{"formula": "Sc₃As₂Se", "sg": "#71", "xc": "PBEsol", "formation energy from the elements [eV per atom]": -1.56}
{"formula": "Cs₂AgHg₂Br₈", "sg": "#12", "xc": "r²SCAN+rVV10", "maximum magnetic moment on an individual atom [Bohr magnetons]": 0.25, "saturation magnetisation μ_0M_s [T]": 0.00, "E(lowest non-FM order) − E(FM) [meV per magnetic atom]": -47}
{"formula": "Nb₃₆PtSi₂₃", "sg": "#25", "case": "(201) surface", "xc": "r²SCAN", "surface energy [J/m2]": 2.41}
{"formula": "SmCrO₃", "sg": "#62", "xc": "r²SCAN", "remark": "without LO-TO splitting", "highest Γ-point phonon frequency [cm-1]": 712}
{"formula": "MnP-type NiGe", "xc": "r²SCAN", "line resistivity at 8 nm linewidth and 300 K (square cross-section, r2SCAN) [uOhm cm]": 20.5}
{"formula": "Ag₂MoO₄", "sg": "#227", "lab value": "volume = 14.45 Å³/atom (298 K, diffraction)", "xc": "HSE06", "cell volume per atom [Å³/atom]": 14.8}
{"formula": "LiTaO₂", "sg": "#194", "xc": "r²SCAN", "formation energy from the elements [eV per atom]": -2.53}
{"formula": "Sc₄AsTe₃", "sg": "#65", "xc": "PBEsol", "formation energy from the elements [eV per atom]": -1.27}
{"formula": "LiSc₃Te₄", "sg": "#139", "xc": "r²SCAN+rVV10", "remark": "97% if the elements aren't told apart", "fractional area of the dominant set of symmetry-equivalent faces on the Wulff polyhedron [%]": 63}
{"formula": "CaAg₂O₄", "sg": "#88", "xc": "r²SCAN+U", "calculated E_gap [eV]": 1.33}
{"formula": "wurtzite InSb", "case": "Cuᵢ", "xc": "the study of a defect (r²SCAN+rVV10, against HSE06's band edges)", "defect formation energy E_f (EF at midgap, most favorable chemical potentials) [eV]": 1.12, "ΔEf of the interstitial (EF at mid-gap, μ of the pure element) [eV]": 1.12}
{"formula": "Ni₄Pb₃Si", "sg": "#11", "xc": "r²SCAN", "G-modulus [GPa]": 19, "elastic modulus (E) [GPa]": 51}
{"formula": "Ca₂Zn₁₆Al", "sg": "#160", "xc": "RPBE", "remark": "relaxed again to a volume 9% larger than its try's", "RPBE ΔE_ads(*N) [eV]": 0.03}
{"formula": "Nd₂TeS₂", "sg": "#164", "xc": "r²SCAN", "remark": "4f levels left out", "calculated E_gap [eV]": 1.89}
{"formula": "HfMnFe₄", "sg": "#216", "case": "(331) surface", "xc": "r²SCAN", "surface energy [J/m2]": 2.45}
{"formula": "Ni₅Si₂", "sg": "#66", "xc": "r²SCAN", "incompressibility [GPa]": 220}